Computed values

formula, space group, system, functional, remark, result, measured
Ca2ZrSnO6, I4/m, -, PBE, doubtful, reciprocal of the direction-averaged inverse hole effective mass 1.535 m_e, -
orthorhombic GeS, -, -2% [001] uniaxial strain, GLLB-SC, "doubtful: the k-points may have missed a band edge, or a crossing of bands", reciprocal of the direction-averaged inverse hole effective mass 0.505 m_e, "unstrained GeS (orthorhombic layered, Pnma): hole mass 1.59 m_e (along b, 77 K, ARPES)"
chalcopyrite CuAlS2, I-42d, -, PW91, -, reciprocal of the direction-averaged inverse hole effective mass 0.732 m_e, "hole mass 1.1 m_e (single crystal, heavy holes, topmost valence band V1, from exciton translation mass 1.0-1.3, exciton reflectivity analysis)"
anatase TiO2, -, -, r2SCAN, -, reciprocal of the direction-averaged inverse hole effective mass 1.488 m_e, "hole mass 0.8 m_e (anatase, 298 K)"
MgSiAs2, Pna2_1, -, PBEsol, -, reciprocal of the direction-averaged inverse hole effective mass 0.285 m_e; Voigt–Reuss–Hill shear modulus 26.55 GPa; E_VRH 69.73 GPa; Poisson's ratio ν_H in the Hill approximation 0.313; polycrystalline longitudinal sound velocity 5.226 km/s, -
ZrGeO4, P2/c, -, LDA+U, doubtful, reciprocal of the direction-averaged inverse hole effective mass 2.391 m_e, -
CdCaS2O8, Amm2, -, LDA, doubtful, reciprocal of the direction-averaged inverse hole effective mass 3.323 m_e, -
aluminum oxide (Al2O3), R-3, -, r2SCAN, -, reciprocal of the direction-averaged inverse hole effective mass 2.042 m_e, -
ruthenium oxide (RuO4), C2/c, +1.5% biaxial (100) strain at constant perpendicular cell length, r2SCAN, doubtful, reciprocal of the direction-averaged inverse hole effective mass 4.335 m_e, -
Mg2ZrSiO6, R3, -, LDA, doubtful, reciprocal of the direction-averaged inverse hole effective mass 2.501 m_e, -
lead telluride (PbTe), -, atomically thin sheet, PBEsol, -, reciprocal of the direction-averaged inverse hole effective mass 0.428 m_e, -
magnesium oxide (MgO), Fm-3m, -0.75% [110] uniaxial strain, PBE+D3(BJ), -, reciprocal of the direction-averaged inverse hole effective mass 0.865 m_e; strain energy 0.612 meV/atom; axial stress under uniaxial loading (tensile positive) -2.418 GPa, -
ordered Ba0.5Sr0.5TiO3, Amm2, -, LDA, doubtful, reciprocal of the direction-averaged inverse hole effective mass 1.230 m_e, -
CdZn7Te8, R3m, "+2% biaxial strain in the (0001) plane, other dimensions held", PBE, -, reciprocal of the direction-averaged inverse hole effective mass 0.247 m_e; strain energy 6.765 meV/atom; mean in-plane stress (negative in compression) 1.818 GPa, -
AlPN2, C2/m, -, rev-vdW-DF2, -, reciprocal of the direction-averaged inverse hole effective mass 0.953 m_e, -
indium gallium oxide (InGaO3), R3c, "under uniaxial strain of +4.5% in the [0001] direction, other dimensions fixed", r2SCAN, doubtful, reciprocal of the direction-averaged inverse hole effective mass 1.487 m_e, -